First-principles data

With r2SCAN meta-GGA, we obtain for tetragonal IrCoTa4 (I422) a magnetization M of 0.0 μB/atom. With HSEsol, we obtain for tetragonal SnCdCs2Se4 (I-42m) a magnetization M of 0.0 μB/atom. Calculations on monoclinic Al2Mg2O5 (P2_1) with r2SCAN meta-GGA yield a magnetization M of 0.0 μB/atom. With DFT (PBE), we obtain for tetragonal Sn2Mg2Ba (P4/nmm) a magnetization M of 0.0 μB/atom. Calculations on PdAu (Pm-3m) with r2SCAN meta-GGA yield a magnetization M of 0.0 μB/atom. Calculations on trigonal Rb2Ni4O11C (P3m1) with r2SCAN+rVV10 yield a magnetization M of 0.1 μB/atom. With DFT (PBE), we obtain for La2YAuO4 (P4/mmm) a magnetization M of 0.0 μB/atom. Calculations on SnGe2O6 (P42/mnm) with r2SCAN meta-GGA yield a magnetization M of 0.0 μB/atom. Calculations on hexagonal Co3Ti3BP2 (P-62m) with r2SCAN meta-GGA yield a magnetization M of 0.0 μB/atom. With DFT (PBE), we obtain for CsRbF2 (Fd-3m) a magnetization M of 0.0 μB/atom. Measurements on YCo5 (CaCu5 type hexagonal, P6/mmm) find a saturation moment per atom of 1.402 μB (single crystal, 4 K, SQUID magnetometry). Calculations on YCo5 (Imma) with r2SCAN meta-GGA yield a magnetization M of 1.3 μB/atom. With r2SCAN meta-GGA, we obtain for ZnCr2Se2S2 (F-43m) a magnetization M of 0.0 μB/atom.